First-principles data

H₄PbNCl₃ (R3, #146), at 8 GPa by DFT-LDA (remark: doubtful) => mean electronic dielectric constant ε_∞ 4.259, n_∞ (orientational average) 2.064
MgZn₂Al₃ (Cmmm, #65) by PET-OMat-S (machine-learned potential) => heat of formation 0.01 eV/atom
B1 titanium carbide, -1.5% uniaxial strain along [001] by HSE03 => min. optical phonon freq. at Γ (imag. as negative) 522.4 cm⁻¹
La6MoO12 (R-3), at 2 GPa by GGA-PBEsol (remark: without LO-TO splitting) => top zone-centre optical mode 720 cm⁻¹
NaCaCdInBr₆ (R3, #146) by MACE-MPA-0 (machine-learned potential) => heat of formation -1.44 eV/atom
AlS (aluminum monosulfide) (P6₃/mmc, #194), at 3 GPa by DD-RSH-CAM => theoretical E_gap 2.48 eV
Zn3CdO2S2 (C2), +2% biaxial strain in the (001) plane by GW (G0W0@HSE06) => theoretical E_gap 2.50 eV
PbNb2O6 (C2/m), +1.5% biaxial strain in the (001) plane by GGA-PBEsol => theoretical E_g^dir 2.671 eV
Cd2Zn3S3Te2 (R3m) by GGA-PBEsol => heat of formation -0.52 eV/atom
SrPb₂F₆ (Immm, #71) by r²SCAN (remark: doubtful) => direction-averaged hole mass m_h (harmonic mean) 3.293 m_e
Zr₂Ti₂Ru (R3̄m, #166) by GGA-PBEsol => C33 223.0 GPa, C44 63.29 GPa, polycrystalline Poisson's ratio ν (Hill average) 0.302, isotropic aggregate V_P 5.528 km s⁻¹, polycrystalline transverse sound velocity 2.944 km s⁻¹, Debye temperature from elastic constants 374.7 K
AgIn₂Ga (Cm, #8) by GGA-PBEsol => polycrystalline transverse sound velocity 1.303 km s⁻¹, Debye temperature from elastic constants 158.8 K
Ta₂WTi₃ (Amm2, #38) by EAM (force field) => min. optical phonon freq. at Γ (imag. as negative) 65.84 cm⁻¹
Ca₃PCl₃ (Cmmm, #65) by r2SCAN+SOC => theoretical E_gap 2.15 eV
AgAuZnSiSe₄ (I4̄, #82) by HSE => mass density 6.121 g cm⁻³, average nearest-neighbor distance ⟨d_NN⟩ 2.408 Å, a 5.613 Å, c 12.30 Å, average distance from the Au site to its 4 nearest neighbors 2.615 Å
NbW (Cmme) by OFR2 => average volume per atom 16.6 Å³ per atom
Cs2ZnF5 (P4/mmm), -1% biaxial strain in the (001) plane by HSE => min. optical phonon freq. at Γ (imag. as negative) 53.95 cm⁻¹
Mg4ZnS2Te3 (R3m) by HSE => CBM effective mass 0.21 m_e
Ni₂Cd₃ (P3̄m1, #164) by PET-OMat-S (machine-learned potential) (remark: without LO-TO splitting) => top zone-centre optical mode 203 cm⁻¹
MgYAlSi₂ (P3m1, #156) by r²SCAN => DOS near E_F (about ±0.2 eV) 0.145 states/eV per atom
ScZrIr₂ (P4/mmm, #123) by GGA-PBEsol => compression modulus 186 GPa
W₆Pb₂GeP₃ (Cmm2, #35) by GGA-PBEsol => compression modulus 154 GPa
CsRb2MgBr5 (Immm), +1.5% biaxial strain in the (100) plane, other dimensions held by GGA-PBEsol => E_strain 1.970 meV atom⁻¹, mean biaxial stress (tension positive) 0.556 GPa
MgIn₂S₄ (magnesium indium sulfide) (I4̄, #82) by r²SCAN => average volume per atom 25.5 Å³ per atom; vs lab value: MgIn2S4 (Fd-3m): volume 21.80 Å³/atom (diffraction)